At the PBEsol level, Ag5SnSb (P4/mmm) shows a computed band gap Eg of 0.00 eV. According to HSE06, HfTiZr4Si4 (P4/m) (+1% biaxial strain in the (001) plane) has a density of states N(E) averaged over approximately EF ± 0.2 eV of 0.615 states/eV per atom, an energy relative to the unstrained structure of 3.159 meV atom⁻¹ and an average in-plane normal stress (+ tensile, − compressive) of 2.815 GPa. At the PET-OMat-S (machine-learned potential) level, MgReS4 (Cmmm) shows a minimum optical phonon frequency ω_min at the Γ point (imaginary modes negative) of -80.78 cm⁻¹. At the PBEsol+DMFT level, NiSe2 (Pbca) shows a maximum dynamically screened moment of a d shell in the paramagnetic state of 0.229 μ_B, a maximum equal-time d-shell moment of 1.080 μ_B and an effective mass enhancement of 1.433. At the PBEsol level, B2S4Sr (Cccm) shows a polycrystalline transverse sound velocity of 3.014 km s⁻¹ and a θD from the mean sound velocity of 374.3 K. At the PBEsol level, CuIn2Ni (P-6m2) shows a V/N of 16.5 Å³ per atom. According to G0W0+BSE, beta-Li3O4P (Pmn21) (uniaxially strained by -3% along [100], zero transverse strain) has an electron–hole binding energy of the lowest direct excitonic state of 1.329 eV and a n at 589 nm including e–h interaction of 1.610. When unstrained Li3O4P (lithiophosphate, Pmn21) is measured, the refractive index is 1.55 (at 589 nm, least principal value). At the r²SCAN level, CaFeCl5 (C2/c) (remark: not the ground state) shows a ΔEf of -1.71 eV per atom. At the r²SCAN level, CdCs2HSb (P21/m) shows a mean bond length between the Sb site and its 2 nearest neighbours of 2.799 Å. According to MACE-MPA-0 (machine-learned potential), LaLi2O6Ru (Fm-3m) has a V/N of 15.0 Å³ per atom. At the PBEsol level, RuSeZr6 (P-1) shows a bulk modulus of 108 GPa. At the PET-OMat-S (machine-learned potential) level, Pd2Pt7 (P-31m) shows a bulk modulus of 227 GPa. At the r²SCAN level, C3GeHf5Ta (P3m1) shows a density of 12.21 g cm⁻³, an average nearest-neighbor distance of 2.344 Å, a lattice parameter a of 3.230 Å, a c-axis lattice parameter of 17.80 Å and a mean bond length between the Ge site and its 6 nearest neighbours of 2.869 Å. According to r²SCAN+D4, CH2ClI (Pna21) (under an applied pressure of 4 GPa) has a direction-averaged hole mass mh (harmonic mean) of 1.291 m_0. At the MS2 level, MoRu2W (P4/mmm) shows a density of states N(E) averaged over approximately EF ± 0.2 eV of 0.992 states/eV per atom and an average Fermi velocity of 5.368 10⁵ m/s. At the r²SCAN+rVV10 level, C14H24N2NiO15P4 (C2/c) (-2% (001) biaxial strain) shows a V/N of 9.0 Å³ per atom. In the lab, unstrained C14H24N2NiO15P4 (C2/c) shows a volume of 9.56 Å³/atom (293 K, diffraction). According to OFR2, F6PbRbRh (F-43m) (under an applied pressure of 6 GPa) has an average electron effective mass of 0.91 m_0. At the r²SCAN level, Pd4RhZn5 (P4/mmm) (+3% uniaxial strain parallel to [001]) shows a density of states N(E) averaged over approximately EF ± 0.2 eV of 0.334 states/eV per atom, an energy relative to the unstrained structure of 4.911 meV atom⁻¹ and a stress along the uniaxial loading direction (positive for tension) of 2.492 GPa. According to PBEsol, IrPd3 (Pm-3m) has a Voigt–Reuss–Hill shear modulus of 97.37 GPa, a Hill Young's modulus EH of 258.6 GPa, a C11 of 333.5 GPa, a C12 of 208.3 GPa, a C44 of 131.0 GPa and a Poisson's ratio (Voigt–Reuss–Hill average) of 0.328. At the r²SCAN level, Mn2NbW (Pm-3m) shows a ΔEf of 0.15 eV per atom. According to TM, Al6In2N (Fm-3m) (remark: doubtful) has a density of states N(E) averaged over approximately EF ± 0.2 eV of 0.300 states/eV per atom. At the r²SCAN level, GaNi5P (P4/mmm) (+2% (100) biaxial strain) shows a V/N of 11.5 Å³ per atom. At the r²SCAN+D3(BJ) level, Se8TiV2Zr (P2/m) (under an applied pressure of 1 GPa) shows a density of states N(E) averaged over approximately EF ± 0.4 eV of 0.385 states/eV per atom, a spin polarization around the Fermi energy of 56.54 % and a largest single-site spin moment (m_max) of 1.446 μ_B. At the PET-MAD-S 1.6 (machine-learned potential) level, CuGa2Ir4Zn (P4/mmm) shows a bulk modulus of 231 GPa. At the HSE06 level, NiVO4 (Imma) (+1.2% biaxial strain in the (001) plane) shows a largest single-site spin moment (m_max) of 0.942 μ_B. According to r²SCAN, Sr4CuAuBi2 (P4/mmm) has a C33 of 77.58 GPa, a C44 of 16.71 GPa, a Poisson's ratio (Voigt–Reuss–Hill average) of 0.255, a speed of sound (longitudinal, polycrystalline) of 3.111 km s⁻¹, a polycrystalline transverse sound velocity of 1.785 km s⁻¹ and a θD from the mean sound velocity of 187.0 K. According to MACE-MPA-0 (machine-learned potential), Co4MoTa5 (P4/mmm) has a minimum optical phonon frequency ω_min at the Γ point (imaginary modes negative) of 35.99 cm⁻¹. According to MS-B86bl, Hf2Si4TaW4Zr (Amm2) has a ΔEf of -0.37 eV per atom. According to PBEsol+DMFT, Ba3FeMn2O9 (P3m1) (-1.5% (0001) biaxial strain) has a computed band gap Eg of 0.00 eV. According to PBE0, KNi2IO6 (R3) (remark: not the ground state) has a V/N of 12.1 Å³ per atom. At the LDA level, Bi2Ca2CsK (P4mm) (remark: doubtful) shows a direction-averaged hole mass mh (harmonic mean) of 2.670 m_0. According to MACE-MPA-0 (machine-learned potential), C4Nb2TiW (P3m1) (remark: doubtful: the cell is unstable against strain in DFT) has a C11 of 278.9 GPa, a C12 of 318.3 GPa, a C13 of 114.8 GPa, a C33 of 288.1 GPa and a C44 of 69.08 GPa.